{"formula": "chalcopyrite silver indium disulfide", "case": "(1 1 0) facet, t_film = 4.1 Å", "xc": "HSE06@PBE", "theoretical E_gap [eV]": 3.03, "measured": "bulk AgInS2 (tetragonal chalcopyrite, I-42d): band gap 1.87 eV"}
{"formula": "titanium diantimonide (TiSb₂)", "sg": "I4/mcm, No. 140", "case": "(1 0 1) facet, t_film = 4.3 Å", "xc": "r²SCAN", "theoretical E_gap [eV]": 0.00}
{"formula": "Sn2SiGeO8", "sg": "Immm", "xc": "HSE03", "theoretical E_gap [eV]": 3.01}
{"formula": "aluminium diboride (AlB₂)", "sg": "P6/mmm, No. 191", "xc": "r²SCAN", "theoretical E_gap [eV]": 0.00}
{"formula": "Al₂CS", "sg": "R3m, No. 160", "case": "(112̄0) facet, t_film = 6.9 Å", "xc": "PBE", "theoretical E_gap [eV]": 1.13}
{"formula": "ditantalum pentoxide (Ta₂O₅)", "sg": "Cmmm, No. 65", "xc": "r²SCAN", "theoretical E_gap [eV]": 2.58, "measured": "Ta2O5 (phase not stated): band gap 4.0 eV (approximate)"}
{"formula": "ordered Cs₀.₂₅Rb₀.₇₅Au", "sg": "Im3̄m, No. 229", "xc": "r²SCAN", "theoretical E_gap [eV]": 0.61}
{"formula": "delta′-niobium(III) nitride", "xc": "PBE+D2", "theoretical E_gap [eV]": 0.00, "measured": "NbN (δ, cubic, Fm-3m): band gap 0 eV (a metal, no gap)"}
{"formula": "ordered Al₀.₆₂₅In₀.₃₇₅P₀.₅As₀.₂₅Sb₀.₂₅", "sg": "Cm, No. 8", "xc": "B3LYP", "theoretical E_gap [eV]": 1.69}
{"formula": "InTe", "sg": "P-6m2", "case": "sheet, 2 layers", "xc": "LDA", "theoretical E_gap [eV]": 0.86, "measured": "InTe (P63/mmc): band gap 2.1 eV (film, 1 layer, scanning tunnelling spectroscopy)"}
{"formula": "In2Al2N3P", "sg": "Cm", "case": "(010) surface, 7.0 Å film", "xc": "HSE06", "theoretical E_gap [eV]": 2.07}
{"formula": "Cs3Bi2Br9", "sg": "P-3m1", "xc": "PW91", "theoretical E_gap [eV]": 2.62, "measured": "band gap 2.56 eV (undoped)"}
{"formula": "rhombohedral diantimony triselenide", "xc": "HSE06", "theoretical E_gap [eV]": 0.28, "measured": "Sb2Se3 (orthorhombic, Pnma): band gap 1.2 eV (0 K, approximate)"}
{"formula": "OsRuFe₆C₈", "sg": "R3, No. 146", "xc": "PBE", "theoretical E_gap [eV]": 0.21}
{"formula": "alpha-tungstia", "sg": "P4/ncc, No. 130", "xc": "LDA", "theoretical E_gap [eV]": 0.87, "measured": "WO3 (P21/c): band gap 2.7 eV"}
{"formula": "Ta₂NbAl₉", "sg": "C2/m, No. 12", "case": "(1 0 0) facet, t_film = 20.4 Å", "xc": "PBE", "theoretical E_gap [eV]": 0.00}
{"formula": "SnSi₂", "sg": "Cm, No. 8", "xc": "LDA", "remark": "doubtful: the gap is so narrow that the bands may be crossed or inverted", "theoretical E_gap [eV]": 0.13}
{"formula": "zirconium monogermanide (ZrGe)", "sg": "Pnma, No. 62", "case": "(1 0 0) facet, t_film = 10.5 Å", "xc": "PBEsol", "theoretical E_gap [eV]": 0.00, "measured": "bulk ZrGe (Pnma): band gap 0 eV (metallic, no gap)"}
{"formula": "Rb₂SnBr₂Cl₄", "sg": "I4/mmm, No. 139", "xc": "r²SCAN", "theoretical E_gap [eV]": 2.37}
{"formula": "rock-salt rubidium chloride", "case": "(0 0 1) facet, t_film = 13.1 Å", "xc": "PBE+D3", "theoretical E_gap [eV]": 4.84, "measured": "bulk RbCl (rocksalt, Fm-3m): band gap 8.2 eV (80 K, direct, Γ15(3/2)-Γ1 interband threshold, optical absorption)"}
{"formula": "manganese monoantimonide (MnSb)", "case": "thin film exposing the (112̄0) face, thickness ≈ 8 Å", "xc": "PBE", "theoretical E_gap [eV]": 0.00}
{"formula": "cesium strontium bromide (CsSrBr₃)", "sg": "Pnma, No. 62", "case": "(1 0 0) facet, t_film = 8.4 Å", "xc": "HSE06@PBE", "theoretical E_gap [eV]": 5.35}
{"formula": "CdZnSnO₄", "sg": "Pmc2₁, No. 26", "xc": "HSEsol", "theoretical E_gap [eV]": 1.95}
{"formula": "PtCoO₂", "sg": "R3̄m, No. 166", "case": "(112̄0) facet, t_film = 7.0 Å", "xc": "PW91", "theoretical E_gap [eV]": 0.00, "measured": "bulk PtCoO2 (delafossite 3R, R-3m): band gap 0 eV (metallic, no gap)"}